Compound; Space group; System; Functional; Remark; Result; experiment
CuZnO2; P3m1; -; MACE-MPA-0 (machine-learned potential); -; "c44 20.51 GPa; isotropic Poisson ratio (VRH) 0.413; polycrystalline longitudinal sound velocity 5.325 km/s; isotropic aggregate VS 2.045 km/s; Debye temperature from elastic constants 301.0 K"; -
hcp titanium; -; -; GFN1-xTB (tight binding); -; c44 46.84 GPa; C44 46.7 GPa (single crystal, 300 K)
Ga4TeSe2S; P3m1; -; PET-MAD-S 1.6+D3(BJ) (machine-learned potential); -; "c44 10.06 GPa; isotropic Poisson ratio (VRH) 0.247"; -
GaAlNP; P3m1, no. 156; -; PBEsol; -; "c44 48.25 GPa; isotropic Poisson ratio (VRH) 0.305; empirically estimated Vickers hardness 7.428 GPa; polycrystalline longitudinal sound velocity 6.781 km/s; isotropic aggregate VS 3.593 km/s; Debye temperature from elastic constants 480.1 K"; -
face-centered cubic platinum; -; -; r2SCAN; -; c44 57.96 GPa; C44 76.5 GPa (fcc)
Ba2SbTaO6; P4/mmm, no. 123; -; MACE-MPA-0 (machine-learned potential); -; "c44 41.71 GPa; isotropic Poisson ratio (VRH) 0.289; polycrystalline longitudinal sound velocity 5.062 km/s; isotropic aggregate VS 2.757 km/s; Debye temperature from elastic constants 366.2 K"; -
Ta2WN3; P3, no. 143; -; MACE-MPA-0 (machine-learned potential); -; "c44 74.88 GPa; isotropic Poisson ratio (VRH) 0.382; polycrystalline longitudinal sound velocity 5.130 km/s; isotropic aggregate VS 2.240 km/s; Debye temperature from elastic constants 338.3 K"; -
SnSi2Ge3; I-4m2, no. 119; -; PBE; -; c44 53.20 GPa; -
PtIn2; Fm-3m; -; PBE; -; c44 28.83 GPa; -
Tl2Ga2Se3Te; P3m1, no. 156; -; MACE-MPA-0+D3(BJ) (machine-learned potential); -; c44 5.79 GPa; -
Ga3P2As; P3m1, no. 156; on the lattice of In3P2As; PBEsol; doubtful; "c44 31.20 GPa; isotropic Poisson ratio (VRH) -0.002; polycrystalline longitudinal sound velocity 4.188 km/s; isotropic aggregate VS 2.964 km/s; Debye temperature from elastic constants 321.6 K"; -
CuPtSb; F-43m; -; LDA; -; "c44 10.40 GPa; isotropic Poisson ratio (VRH) 0.486; polycrystalline longitudinal sound velocity 3.644 km/s; isotropic aggregate VS 0.593 km/s; Debye temperature from elastic constants 76.84 K"; -
NaAgSe; P4/nmm, no. 129; -; MACE-MPA-0 (machine-learned potential); -; "c44 13.24 GPa; isotropic Poisson ratio (VRH) 0.301; polycrystalline longitudinal sound velocity 3.160 km/s; isotropic aggregate VS 1.687 km/s; Debye temperature from elastic constants 199.3 K"; -
B1 scandium monosulfide; -; -; PBE; -; "c44 33.43 GPa; isotropic Poisson ratio (VRH) 0.273; polycrystalline longitudinal sound velocity 6.894 km/s; isotropic aggregate VS 3.855 km/s; Debye temperature from elastic constants 489.7 K"; -
In2GaAs3; P3m1, no. 156; -; PBEsol; -; "c44 26.58 GPa; isotropic Poisson ratio (VRH) 0.282; empirically estimated Vickers hardness 4.508 GPa; polycrystalline longitudinal sound velocity 4.234 km/s; isotropic aggregate VS 2.331 km/s; Debye temperature from elastic constants 259.8 K"; -
CsCuZrN2; P-4m2, no. 115; -; PET-MAD-S 1.6 (machine-learned potential); -; c44 7.39 GPa; -
Ga2PAs; P-4m2, no. 115; -; PET-MAD-S 1.6 (machine-learned potential); -; "c44 57.82 GPa; isotropic Poisson ratio (VRH) 0.235; empirically estimated Vickers hardness 6.787 GPa; polycrystalline longitudinal sound velocity 5.234 km/s; isotropic aggregate VS 3.079 km/s; Debye temperature from elastic constants 365.5 K"; -
NiO; R-3m; -; AM05; -; "c44 106.3 GPa; largest on-site spin moment 1.194 μB; isotropic Poisson ratio (VRH) 0.350; polycrystalline longitudinal sound velocity 6.750 km/s; isotropic aggregate VS 3.243 km/s; Debye temperature from elastic constants 527.4 K"; ordered moment 2 μB (rhombohedral, for Ni, neutron diffraction), Poisson's ratio 0.278 (trigonal, single crystal, 296 K, Hill average from single-crystal constants, ultrasonic pulse), longitudinal speed of sound 6.58 km/s (trigonal, single crystal, 296 K, Hill average from single-crystal constants, ultrasonic pulse), transverse speed of sound 3.614 km/s (trigonal, single crystal, 300 K, Hill average from single-crystal constants, ultrasonic pulse), Debye temperature 579.2 K (trigonal, single crystal, 296 K, from elastic constants, ultrasonic pulse)
Li2AuGe; F-43m, no. 216; -; PBEsol; -; "c44 66.58 GPa; isotropic Poisson ratio (VRH) 0.287"; -
SnSi3; P3m1, no. 156; -; r2SCAN; -; "c44 41.21 GPa; isotropic Poisson ratio (VRH) 0.224; empirically estimated Vickers hardness 7.829 GPa; polycrystalline longitudinal sound velocity 6.369 km/s; isotropic aggregate VS 3.799 km/s; Debye temperature from elastic constants 437.4 K"; -
Fe7Al2Ga2; P-6m2, no. 187; -; MACE-MPA-0 (machine-learned potential); -; c44 32.30 GPa; -
CuPt-ordered InGaSb2; R3m, no. 160; -; LDA; -; "c44 23.20 GPa; isotropic Poisson ratio (VRH) 0.282; empirically estimated Vickers hardness 3.825 GPa; polycrystalline longitudinal sound velocity 3.822 km/s; isotropic aggregate VS 2.105 km/s; Debye temperature from elastic constants 222.1 K"; -
HfMoCN; P3m1, no. 156; -; PET-OMAD-S (machine-learned potential); -; "c44 129.4 GPa; isotropic Poisson ratio (VRH) 0.255; polycrystalline longitudinal sound velocity 6.567 km/s; isotropic aggregate VS 3.765 km/s; Debye temperature from elastic constants 560.4 K"; -
Al2PAs; R3m, no. 160; on the lattice of Ga2PAs; SevenNet-0 (machine-learned potential); -; "c44 31.98 GPa; isotropic Poisson ratio (VRH) 0.299; polycrystalline longitudinal sound velocity 6.453 km/s; isotropic aggregate VS 3.457 km/s; Debye temperature from elastic constants 408.9 K"; -